First-principles data

Crystal, Space group, System, Theory, Remark, Result, experiment
hexagonal beryllium nitride (10-10), P6₃/mmc, 9.8 Å thin film, N12-SX, -, calculated lowest direct bandgap 4.095 eV, "Be3N2 (Ia-3): band gap = 3.8 eV (film, ellipsometry)"
orthorhombic Nb₃Pd (010), Cmmm, 4.4 Å thin film, r²SCAN+SOC, -, surface formation energy 2.16 J/m2, -
Hf3Mo2Pd, Cmmm, "(010) surface, 20.6 Å film", HISS, doubtful: it includes the strain energy of another functional's geometry, surface formation energy 2.82 J/m2, -
tetragonal EuCuOSe (100), P4/nmm, 7.8 Å thin film, HSE06, -, D(E) averaged from about 0.2 eV below to about 0.2 eV above EF 0.359 states/eV per atom; degree of spin polarisation around EF 71.71 %; maximum spin magnetic moment on a single atom 6.109 Bohr magnetons, -
Mg2YPd4Al, R-3m, "(11-20) surface, 11.3 Å film", r2SCAN, -, D(E) averaged from about 0.2 eV below to about 0.2 eV above EF 0.456 states/eV per atom, -
orthorhombic ScAlTa₂O₈ (010), Cmmm, 10.1 Å thin film, HSEsol, -, valence band maximum below the vacuum level 8.08 eV, -
trigonal tantalum disilicide, P3₂12, "tin substitutional on tantalum, sublattice concentration 1/9", HSE06, -, energy of substitution 5.83 eV, -
rhombohedral silver gallium telluride, R3m, "neutral tellurium vacancy (next to 1 Ag and 3 Ga), 28-atom simulation cell, with respect to the elemental phases", r²SCAN+SOC, -, E_form 2.66 eV, -
triclinic Sc₃AuO₆ (100), P-1, 6.4 Å thin film, PBEsol, -, valence band maximum below the vacuum level 5.94 eV, -
tetragonal Y₂CoZn (110), P4/mmm, 4.8 Å thin film, r2SCAN, -, magnetization M 0.01 μB/atom, -
3R-cuprous aluminate, -, -, HSE06, -, calculated widest gap in the density of states around EF 3.485 eV; calculated HOMO-LUMO gap 3.485 eV, -
ScCuSeS, Cm, -, LDA, -, harmonic average of the effective mass of holes over crystal directions 0.386 mₑ, -
hexagonal MgLaRu (10-10), P-62m, 18.8 Å thin film, r2SCAN, -, D(E) averaged from about 0.2 eV below to about 0.2 eV above EF 0.442 states/eV per atom, -
AmOBr, -, "Y substituting for Am in a sheet, 25% Y", HSE06, -, net magnetic moment of the simulation cell (spin only) 18 Bohr magnetons; maximum spin magnetic moment on a single atom 5.358 Bohr magnetons, -
ScNiCu, Cmcm, -, HSE06, -, D(E) averaged from about 0.2 eV below to about 0.2 eV above EF 0.479 states/eV per atom, -
orthorhombic Sr₃AsBi (100), Pmmn, 7.2 Å thin film, r²SCAN+SOC, -, electron affinity (EA) 3.48 eV, -
orthorhombic CrGaSe₃, Cmc2₁, "2D slab, layer number N = 1", rVV10, -, electron affinity (EA) 4.90 eV, -
NbW3Si8, P4/mmm, "Sb substituting for Si (site 4 of 4), 1 in 32", HSE06, doubtful: it includes the strain energy of another functional's geometry, energy of substitution 1.55 eV, -
L12 TiPd₃, Pm-3m, -, MVS, -, D(E) averaged from about 0.2 eV below to about 0.2 eV above EF 0.754 states/eV per atom; average Fermi velocity 1.875 10⁵ m/s, -
Fe9Ge, C2/m, "(010) surface, 6.0 Å film", HSE06, -, D(E) averaged from about 0.2 eV below to about 0.2 eV above EF 0.307 states/eV per atom; degree of spin polarisation around EF -9.64 %; maximum spin magnetic moment on a single atom 3.235 Bohr magnetons, -
L12 VCo₃, -, -, LDA, -, D(E) averaged from about 0.4 eV below to about 0.4 eV above EF 1.027 states/eV per atom, -
rhombohedral BaPdLiZn, R3m, -, AM05, -, D(E) averaged from about 0.4 eV below to about 0.4 eV above EF 0.542 states/eV per atom, -
orthorhombic CoC₄N₂H₄Cl₂, Cmmm, "2D slab, number of layers: 2", r2SCAN, -, maximum spin magnetic moment on a single atom 2.594 Bohr magnetons, -
tetragonal ScPd₂In₇, I4/mmm, "neutral carbon interstitial, 30-atom simulation cell, with respect to the elemental phases", r2SCAN, -, E_form 1.78 eV, -